First-principles data

| Compound | Space group | System | Theory | Remark | Result | measured |
|---|---|---|---|---|---|---|
| Mg2Cd3STe4 | Imm2 | - | DFT-r2SCAN | - | lowest zone-centre optic mode frequency (negative when imaginary) 30.50 cm-1; mean κ_lat (T = 300 K) 4.403 W/m-K; isotropic average of the lattice thermal conductivity tensor at 300 K in the absence of isotopic disorder 4.488 W/m-K | - |
| SnSi7 | Amm2 | constrained to the GeSi7 lattice | DFT-HSE06 | - | theoretical minimum vertical band gap 0.705 eV | - |
| AuRbO2 | Cmcm | - | SevenNet-l3i5 (machine-learned potential) | - | atomic volume 22.8 Å³/atom | volume 20.89 Å³/atom (diffraction) |
| GaInN2 | I-42d | -0.5% biaxial strain parallel to (001) | DFT-r2SCAN | - | strain perpendicular to the (001) plane 0.638 % | - |
| Li2CdSnSe2Te2 | C2 | - | B3PW91 | - | atomic volume 29.7 Å³/atom | - |
| AgCuMo6 | Pm-3 | - | r2SCAN+D3(BJ)-ATM | - | E_form 0.31 eV atom⁻¹ | - |
| BiInLi2Te4 | P2/m | - | PET-OMAD-S (machine-learned potential) | - | atomic volume 27.2 Å³/atom | - |
| TeSe7O18 | R3 | - | rVV10 | - | E_form -0.68 eV atom⁻¹ | - |
| Sr2Ag2Al | Immm | - | DFT-HSE06 | - | bulk modulus B 37 GPa | - |
| RbCsTe | P4/nmm | - | DFT-r2SCAN | without LO-TO splitting | highest phonon wavenumber at q = 0 (without LO–TO splitting) 81 cm-1 | - |
| AlInSb2 | R3m | [11-20] axis strained uniaxially by -0.8% | DFT-PBEsol | without LO-TO splitting | highest phonon wavenumber at q = 0 (without LO–TO splitting) 314 cm-1 | - |
| W3Nb | P4/mmm | - | WC | - | atomic volume 16.2 Å³/atom | - |
| Mg2Y | P6/mmm | - | OFR2 | - | E_form -0.08 eV atom⁻¹ | Mg2Y (P63/mmc): formation enthalpy -36.01 kJ/mol, or -0.1244 eV/atom (calorimetry) |
| Sn4SiGe3 | Pmm2 | under +6.75% shear between [001] and [100] | DFT-r2SCAN | without LO-TO splitting | highest phonon wavenumber at q = 0 (without LO–TO splitting) 351 cm-1 | - |
| AlCuAg | P-3m1 | constrained to the PtCuAl lattice | DFT-PBEsol | - | density of electronic states g(E) within roughly 0.2 eV on either side of the Fermi level 0.217 states/eV per atom; direction-averaged Drude plasma frequency 8.101 eV; unscreened plasma energy in the basal plane 8.356 eV; Drude plasma energy ħω_p along the c axis 7.565 eV; product of resistivity and electron mean free path, averaged over directions 9.444 10⁻¹⁶ Ω m²; basal-plane ρλ 8.883 10⁻¹⁶ Ω m² | - |
| TiHfGaAl | Pmmm | - | MACE-MPA-0 (machine-learned potential) | - | lowest zone-centre optic mode frequency (negative when imaginary) 113.6 cm-1 | - |